Computed values

- Hf6PtAl2 (P-62m), (11-20) plane strained biaxially by -3%: r²SCAN lowest ω_opt(Γ) (< 0 if imaginary) 81.29 cm-1
- GaPS2Se2 (P1): LDA (remark: doubtful: it includes the strain energy of another functional's geometry) formation energy -0.36 eV per atom
- AgIn5 (P4/mmm): HSE06 computed bandgap energy 0.00 eV
- Y2S (P6_3mc), lattice fixed to that of Sc2S: PBEsol ab-plane electron-phonon resistivity at room temperature 41.31 micro-ohm cm, phonon resistivity ρph parallel to c at room temperature 91.15 micro-ohm cm, λ 0.249, mean free path le of conduction electrons at room temperature 6.509 nm
- BaSi6N8O (Imm2), (001) plane strained biaxially by -1.2%: PBEsol lowest ω_opt(Γ) (< 0 if imaginary) 67.23 cm-1, average ε∞ 4.294, static refractive index n(0) averaged over directions 2.072
- Sc2InAlN4 (C2/m): GW (G0W0 from r2SCAN) computed smallest direct gap 3.068 eV
- Pb3MgSe2Te2 (R3m), (10-10) plane strained biaxially by +1%: LDA computed smallest direct gap 0.463 eV
- WC-type NbN, (10-10) plane strained biaxially by -1%: LDA density of states N(E) averaged over approximately EF ± 0.2 eV 0.133 states/eV per atom, ħω_p (directional average) 1.845 eV, direction-averaged resistivity scaling figure of merit (ρ0λ) 50.44 10⁻¹⁶ Ω m², E_strain 5.254 meV/atom, ⟨σ∥⟩ (tension positive) -7.827 GPa [experimental value: NbN (Fm-3m): plasma energy 8.89 eV (film, Drude-Lorentz fit to a published dielectric function)]
- AlB2-type MnB2, +2.25% shear deformation between [0001] and [11-20]: HSE06 total magnetic moment per atom 0.00 μ_B/atom [experimental value: unstrained MnB2 (P6/mmm): saturation moment per atom 0.19 μB (per Mn atom, corrected for Mn3B4 impurity)]
- β-Pt2Si: SG4 mean atomic volume 14.3 Å³/atom [experimental value: Pt2Si (I4/mmm): volume 15.49 Å³/atom (diffraction)]
- Lu2HfO5 (C2/c): r2SCAN+rVV10 mean atomic volume 13.4 Å³/atom
- Tl2HSBr (P4mm), lattice fixed to that of Tl2HSI: PET-OMat-S (machine-learned potential) (remark: without LO-TO splitting) maximum zone-center phonon frequency (no LO-TO splitting) 2601 cm-1
- RuPtCuAl (Pmmm): OFR2 density of states N(E) averaged over approximately EF ± 0.2 eV 0.765 states/eV per atom, average electron speed at the Fermi level 3.119 10⁵ m/s
- K3VO4 (I-42m), (001) plane strained biaxially by -1%: PBEsol mean atomic volume 19.7 Å³/atom [experimental value: unstrained K3VO4 (I-42m): volume 17.82 Å³/atom (diffraction)]
- Mg2Sc2Ag3 (R-3m): PBEsol (remark: without LO-TO splitting) maximum zone-center phonon frequency (no LO-TO splitting) 273 cm-1
- BCl3 (P6_3/m), 1 GPa: HSE06+D3 lattice parameter a 5.990 Å, c 6.411 Å, ρ_calc 1.953 g/cm3, nearest-neighbor distance averaged over all atoms 1.730 Å, shortest B–X distance (X in the first shell) 1.730 Å, largest B–ligand distance in the first coordination shell 1.730 Å [experimental value: BCl3 (BCl3 type, P63/m) at ambient pressure: a = 6.14, c = 6.603 Å (90 K); BCl3 (hexagonal, P63) at ambient pressure: density 1.8 g/cm³ (calculated from crystal structure)]
- Mg2Ga2Se5 (P-3m1): PET-MAD-S 1.6+D3(BJ) (machine-learned potential) mean atomic volume 23.1 Å³/atom
- Zr3Te (Pm-3m): r2SCAN+SOC mean atomic volume 21.9 Å³/atom
- orthorhombic Sb2Se3 (Pnma), uniaxial strain ε = -2% along [001]: rVV10 mean atomic volume 28.7 Å³/atom [experimental value: unstrained Sb2Se3 (Pnma): volume 27.09 Å³/atom (diffraction)]
- Rb4H4TeSSe2 (Cm): optB88-vdW computed smallest direct gap 2.468 eV
- Sb2SO6 (C2/c), -2.25% biaxial strain in the (010) plane, other dimensions held: PBEsol lowest ω_opt(Γ) (< 0 if imaginary) 61.77 cm-1, average ε∞ 5.052, static refractive index n(0) averaged over directions 2.248
- CaGaN (P4/nmm): LDA density of states N(E) averaged over approximately EF ± 0.2 eV 0.147 states/eV per atom
- MgCN2 (P6_3/mmc), 3 GPa: DD-RSH-CAM computed smallest direct gap 6.904 eV
- Fe3CoMn2 (P4/mmm), 2.5 GPa: PBEsol (remark: doubtful) lattice parameter a 2.430 Å, c 10.39 Å, ρ_calc 9.103 g/cm3, nearest-neighbor distance averaged over all atoms 2.429 Å, shortest Fe–X distance (X in the first shell) 2.427 Å, largest Fe–ligand distance in the first coordination shell 2.451 Å